{"compound": "GeNiO₃", "space_group": "R3c, No. 161", "method": "rigid-ion Morse (force field)", "remark": "not the ground state", "bulk modulus B0 [GPa]": 237}
{"compound": "intermetallic TaIr₅", "space_group": "Cmmm, No. 65", "method": "mBEEF", "volume [Å³/atom]": 14.1}
{"compound": "aluminum selenide (Al₂Se₅)", "space_group": "C2/m, No. 12", "system": "ε = -3% along [010], all other strain components zero", "method": "optB88-vdW", "total energy per atom referenced to zero strain [meV atom⁻¹]": 7.136, "uniaxial normal stress (compression negative) [GPa]": -2.983}
{"compound": "intermetallic RhPtAl₂", "space_group": "Pmmm, No. 47", "method": "mBEEF", "formation energy from the elements [eV/atom]": -1.22}
{"compound": "intermetallic LaTiPt₂Ga", "space_group": "I4̄m2, No. 119", "method": "HSE06", "lowest zone-center optical phonon frequency (negative if imaginary) [cm⁻¹]": 87.61}
{"compound": "Cd2Si2P3Sb", "space_group": "C2", "method": "r2SCAN0", "calculated band-gap energy [eV]": 2.26}
{"compound": "ScTaO2", "space_group": "R3m", "system": "on the lattice of ScTaN2", "method": "PBEsol", "⟨dNN⟩ [Å]": 2.181, "⟨d⟩ from the O site to its 6 NNs [Å]": 2.209}
{"compound": "cesium potassium sodium telluride (CsKNa₂Te₂)", "space_group": "P4mm, No. 99", "method": "HSE06", "calculated smallest direct gap [eV]": 2.733}
{"compound": "silver tantalum chloride (AgTaCl₆)", "space_group": "R3̄, No. 148", "method": "r²SCAN", "volume [Å³/atom]": 25.1}
{"compound": "copper bismuth oxide (CuBi₃O₆)", "space_group": "P2/m, No. 10", "method": "r²SCAN", "remark": "doubtful: two programs disagree under PBEsol", "hole conductivity effective mass (directional harmonic mean) [m_0]": 2.319}
{"compound": "intermetallic VMnAl₂", "space_group": "F4̄3m, No. 216", "method": "HSE06", "formation energy from the elements [eV/atom]": 0.14}
{"compound": "Mg₂S₃TeZn₂", "space_group": "Amm2, No. 38", "method": "r²SCAN", "volume [Å³/atom]": 23.4}
{"compound": "BiS₂Sb₃Te₄", "space_group": "Pm, No. 6", "method": "HSE06+D3(BJ)", "remark": "doubtful: the gap is so narrow that the bands may be inverted", "hole conductivity effective mass (directional harmonic mean) [m_0]": 0.058}
{"compound": "lanthanum copper iridium phosphide (LaCuIrP₂)", "space_group": "I4̄m2, No. 119", "method": "PBEsol", "elastic stiffness c33 [GPa]": 161.7, "elastic stiffness c44 [GPa]": 84.39, "directionally averaged bare plasma frequency [eV]": 3.746, "intraband plasma energy for polarisation parallel to the basal plane [eV]": 3.392, "c-axis unscreened plasma energy [eV]": 4.370, "bulk resistivity × MFP, directional mean [10⁻¹⁶ Ω m²]": 17.68}
{"compound": "Mg4Se3O", "space_group": "Pm-3m", "method": "r²SCAN", "remark": "doubtful: the cell and its end members may not have kept one structure", "ΔE_mix vs. Fm3̄m MgO and Fm3̄m MgSe [meV atom⁻¹]": 369.2}
{"compound": "2H-tin disulfide", "space_group": "P3̄m1, No. 164", "system": "at a pressure of 4.5 GPa", "method": "r2SCAN+D3(BJ)", "calculated smallest direct gap [eV]": 2.265, "experiment": "SnS2 (CdI2 type, P-3m1) at ambient pressure: smallest direct gap 2.88 eV (single crystal, forbidden direct transitions, optical absorption)"}
{"compound": "tin tantalum niobium oxide (SnTaNbO₆)", "space_group": "Cm, No. 8", "method": "HSE06", "remark": "doubtful: two programs disagree under PBEsol", "distance from tin to the furthest atom in its first coordination sphere [Å]": 3.014}
{"compound": "Au₄Eu₂GaIn₂Zn", "space_group": "C222, No. 21", "method": "PBEsol", "remark": "doubtful", "average DOS within approximately ±0.2 eV of the Fermi level [states/eV per atom]": 1.240}
{"compound": "InAsO₄ (indium arsenate)", "space_group": "I4₁/a, No. 88", "method": "r2SCAN+rVV10", "volume [Å³/atom]": 10.8}
{"compound": "titanium iron nickel silicide (TiFeNiSi₂)", "space_group": "I4̄m2, No. 119", "method": "HSE06", "formation energy from the elements [eV/atom]": -0.33}
{"compound": "intermetallic Ti₆Mn₃TlCd₂", "space_group": "Cmmm, No. 65", "method": "HISS+SOC", "calculated band-gap energy [eV]": 0.00}
{"compound": "intermetallic V₅Ni", "space_group": "P2/m, No. 10", "system": "+1.5% (001) biaxial strain, out-of-plane dimension fixed", "method": "PBEsol", "remark": "doubtful: it relaxed to a cell whose proportions differ from the given one's by over 8%; without LO-TO splitting", "top zone-centre optical mode [cm⁻¹]": 289}
{"compound": "intermetallic Ti₂NbZn", "space_group": "Cmmm, No. 65", "method": "SG4", "average DOS within approximately ±0.4 eV of the Fermi level [states/eV per atom]": 1.212}
{"compound": "Al₂BP₃", "space_group": "Immm, No. 71", "method": "PBEsol", "remark": "doubtful: it relaxed to a cell whose proportions differ from the given one's by over 8%", "lowest zone-center optical phonon frequency (negative if imaginary) [cm⁻¹]": -458.2}
{"compound": "intermetallic NiAu", "space_group": "P4/nmm, No. 129", "system": "at a pressure of 8 GPa", "method": "rMS-RPBEl", "average DOS within approximately ±0.2 eV of the Fermi level [states/eV per atom]": 0.686, "mean carrier speed at the Fermi energy [10⁵ m/s]": 3.515, "DOS spin polarization near EF [%]": -56.24, "largest single-site spin moment (m_max) [Bohr magnetons]": 0.623}
{"compound": "CdCl₂H₂MgO₂", "space_group": "P3m1, No. 156", "method": "r2SCAN+D4", "volume [Å³/atom]": 13.8}
{"compound": "magnesium lanthanum hafnium oxide (MgLa₂HfO₆)", "space_group": "R3, No. 146", "method": "PBEsol", "calculated smallest direct gap [eV]": 4.465}
{"compound": "cesium actinium selenide (CsAcSe₂)", "space_group": "P6₃/mmc, No. 194", "system": "+1.6% (112̄0) biaxial strain, out-of-plane dimension fixed", "method": "HSE06", "calculated smallest direct gap [eV]": 3.513}
{"compound": "cuprite (cuprous oxide)", "method": "r2SCAN+D3(BJ)-ATM", "volume [Å³/atom]": 12.6, "experiment": "volume 12.96 Å³/atom (diffraction)"}
{"compound": "C₄HfNbSi₂", "space_group": "P3m1, No. 156", "system": "ε_biax = -0.75% in the (0001) plane", "method": "r²SCAN", "remark": "without LO-TO splitting", "top zone-centre optical mode [cm⁻¹]": 821}
{"compound": "Al₂CNOY", "space_group": "R3̄m, No. 166", "method": "r²SCAN", "lowest zone-center optical phonon frequency (negative if imaginary) [cm⁻¹]": 94.52}
{"compound": "Al₆AsP₄Sb", "space_group": "P3m1, No. 156", "method": "HISS", "calculated smallest direct gap [eV]": 1.415, "hole conductivity effective mass (directional harmonic mean) [m_0]": 0.284}